First-principles data

When ZnSiCl6 in P3, #143 is calculated with AM05, the average electron effective mass is 1.41 m_0.
We ran r²SCAN+D3(BJ) on MoTe4Br in P-1 (at 2 GPa) (remark: doubtful) and found that its direction-averaged hole mass mh (harmonic mean) is 0.645 m_0.
When Na2Au2TeSe in P4mm, #99 (pressurized to 1 GPa) is calculated with GGA-PBEsol, the minimum optical phonon frequency ω_min at the Γ point (imaginary modes negative) is -65.21 cm^-1.
When Zr6TiGeO16 in C2 is calculated with GGA-PBEsol (remark: doubtful: it includes the strain energy of another functional's geometry), the ΔEf is -3.25 eV/atom.
We ran GGA-PBE on Ru4CoSiP2 in Pbam, #55 and found that its ΔEf is -0.36 eV/atom.
We ran GGA-PBE on TaW2Mo2C5 in P3m1, #156 (pressurized to 4.5 GPa) and found that its theoretical energy gap is 0.00 eV.
We ran GGA-PBE on AgCuIn2S4 in I-4 and found that its density ρ is 4.683 g/cm³, its lattice constant a is 5.722 angstrom, its c lattice constant is 11.46 angstrom and its average of the 4 shortest interatomic distances from the In site is 2.518 angstrom.
We ran GGA-PBEsol on cubic Rb3Bi (fixed Cs3Bi cell) and found that its mean nearest-neighbor separation is 3.981 angstrom and its average of the 8 shortest interatomic distances from the Rb site is 3.981 angstrom.
We ran HSE on Si2C3 in I-4m2, #119 ([001] axis strained uniaxially by +1.2%) and found that its theoretical Eg^dir is 2.614 eV.
We ran r²SCAN on Pr2CdTiO6 in Fm-3m, #225 (fixed Pr2CoTiO6 cell) and found that its theoretical energy gap is 0.00 eV.
We ran MACE-MPA-0 (machine-learned potential) on NbRu3Al2 in Cmmm, #65 ([001] axis strained uniaxially by +3.6%) and found that its average volume per atom is 14.8 Å3/atom.
We ran MACE-MPA-0 (machine-learned potential) on YSc2InN4 in I-4m2, #119 and found that its ΔEf is -1.31 eV/atom.
When Bi2Se3 in Pnma, #62 (pressurized to 6 GPa) is calculated with LDA, the average volume per atom is 23.9 Å3/atom. Measurements on Bi2Se3 (Pnma) at ambient pressure find a volume of 28.11 Å³/atom (diffraction).
We ran r²SCAN on In3GaTe2Se2 in P3m1, #156 ([1-100] axis strained uniaxially by +1%) and found that its theoretical energy gap is 0.47 eV.
When In6GaSb2As5 in R3m is calculated with r²SCAN, the theoretical energy gap is 0.00 eV.
We ran PBE0@PBE on In3GaS4 in P3m1 (on the lattice of In3GaSe4) and found that its theoretical Eg^dir is 1.772 eV.
When BaLa3As3S in P-6m2, #187 is calculated with GGA-PBE, the ΔEf is -1.43 eV/atom.
When VTiO4 in Cmmm, #65 is calculated with HSE, the highest spin moment of any atom is 0.793 Bohr magnetons.
When alpha-cristobalite SiO2 is calculated with LDA, the average volume per atom is 14.0 Å3/atom. Measurements on it find a volume of 14.27 Å³/atom (296 K, diffraction).
When Nb2WRuO8 in Cmm2, #35 is calculated with PET-OMat-S (machine-learned potential), the bulk modulus is 210 GPa.
We ran PBE0@PBE on WMoO6 in Pm and found that its theoretical energy gap is 3.73 eV.
We ran LDA on Fe2Co in Fmmm, #69 (-1.5% isotropic strain within the (010) plane) and found that its net magnetic moment μ is 2.27 Bohr magnetons per atom.
When NbCo6Ge4Si2 in P-6m2, #187 is calculated with vdW-DF-cx, the theoretical energy gap is 0.00 eV.
When Ag2In2SSe3 in C2, #5 ([100] axis strained uniaxially by -0.75%) is calculated with GGA-PBE, the average volume per atom is 28.6 Å3/atom.